Simulation summary

Cu₂O (space group Fd-3m) by r2SCAN meta-GGA => electron Fröhlich parameter αe 0.168, Eb (electron polaron) 10 meV, polaron effective mass m*p (electron) 1.1 m₀, αh 0.204, E_bind of the hole polaron 12 meV, m* (hole polaron) 1.7 m₀
AlAgP₂S₆ (space group C2) by r2SCAN and r2SCAN+rVV10 (remark: signs depend on the cell's orientation) => linear electro-optic coefficient r63 0.03 pm/V, linear electro-optic coefficient r41 0.02 pm/V
In₂CaAs₂ (space group R-3m), p-type carriers by r2SCAN + SOC (remark: The undoped crystal's own electrons and holes change the coefficient by 10 μV/K or more up to 10¹⁸ per cm³ at 600 K and up to 10¹⁹ at 900 K, and the second set's often at heavier doping and lower temperature too. Those values hang on the gap, and on giving electrons and holes the same relaxation time. r2SCAN usually makes a gap too narrow. HSE06 gives these bands a gap of 0.45 eV) => maximum S²σ/τ at 300 K 3.5 ×10¹⁰ W/(m K² s), maximum S²σ/τ at 600 K 8.6 ×10¹⁰ W/(m K² s), maximum S²σ/τ at 900 K 14 ×10¹⁰ W/(m K² s)
IrSi₃P₃ (space group P2₁), negative charge carriers (e⁻) by r2SCAN + SOC => thermopower at 900 K for a doping level of 1e+18 cm⁻³ -703 uV/K, thermopower at 900 K for a doping level of 1e+19 cm⁻³ -505 uV/K, thermopower at 900 K for a doping level of 1e+20 cm⁻³ -310 uV/K, thermopower at 900 K for a doping level of 1e+21 cm⁻³ -128 uV/K
double perovskite TaNdSr₂O₆ by r2SCAN meta-GGA => cell volume per atom 14.8 A^3/atom [lab value: volume = 14.67 Å³/atom (diffraction)]
Bi₂Ba₅O₁₀ (space group Cc) by r2SCAN meta-GGA (remark: signs depend on the cell's orientation) => linear electro-optic coefficient r23 1.90 pm/V, linear electro-optic coefficient r13 -1.15 pm/V, linear electro-optic coefficient r21 -0.24 pm/V, linear electro-optic coefficient r33 -0.11 pm/V
AlGaMgSe₄ (space group I-4), at 300 K by r2SCAN+rVV10 => force from third-order IFCs as % of that from second-order IFCs at classical thermal displacements 18, four-phonon share of heat-carrying phonon scattering in per cent 7, coherences' conductivity κC as a percentage of total lattice thermal conductivity 1
Ba2MnAs2 (space group Ibam) by r2SCAN+rVV10 => specific heat at constant volume at 298 K 0.252 J/g·K